Computed values

(10-10) SnSi5C6 surface (space group P31m), film thickness 14.3 Å by PBE+D3(BJ) => valence band maximum below the vacuum level 5.86 eV
(001) ordered PtGe0.5Si0.5 surface (space group P21/c), film thickness 7.3 Å by GGA-PBEsol => N(E) within ~0.2 eV of E_F 0.360 states/eV per atom
(010) AgMo surface (space group P21/m), film thickness 12.3 Å by GGA-PBEsol => N(E) within ~0.2 eV of E_F 0.724 states/eV per atom
ordered Mg0.5Zn0.5Se (space group P3m1), neutral Se antisite on the Zn site, supercell size: 36 atoms by GGA-PBE => mean outward relaxation of the nearest neighbours around the defect 0.212 angstrom, maximum host-atom displacement 0.250 angstrom
ordered In0.5Ga0.5N (space group R3m), neutral In antisite on the Ga site, supercell size: 28 atoms by PBE0@PBE => calculated width of the largest electronic gap close to E_F 1.813 eV, calculated gap between the highest occupied and lowest unoccupied levels 1.813 eV [experimental value: In0.5Ga0.5N (alloy, wurtzite, P63mc): band gap 1.75 eV (film, 295 K, optical absorption)]
Ag4BC3 (space group P-6m2) by SevenNet-0 (machine-learned potential) => ΔH_f 0.55 eV atom⁻¹
ordered W0.25Mo0.75TeS0.25Se0.75 (space group Pm) by HSE06@PBE => calculated band-gap energy 1.24 eV
orthorhombic tridymite (SiO2) (space group C2221), neutral Si vacancy, 36-atom cell, Si-rich by PET-OMat-S+D3(BJ) (machine-learned potential) => formation enthalpy 14.13 eV
BaSnS2 (space group P21/c) by r²SCAN => shortest nearest-neighbor distance 2.534 angstrom
beta-V2Mn2O7 (space group C2/m), neutral O-site vacancy (2-fold site), supercell size: 33 atoms by PBE+U => net spin magnetisation per cell 32 μ_B, maximum spin magnetic moment on a single atom 4.540 μ_B
(100) CoFeMn surface (space group I4mm), film thickness 5.6 Å by PET-OMat-S (machine-learned potential) => E_surf 2.47 J/m^2
AuRb3O2 (space group R-3c), neutral Rb-site vacancy, 24-site supercell, all Δμ = 0 relative to the elemental phases by MACE-MPA-0 (machine-learned potential) => formation enthalpy 0.87 eV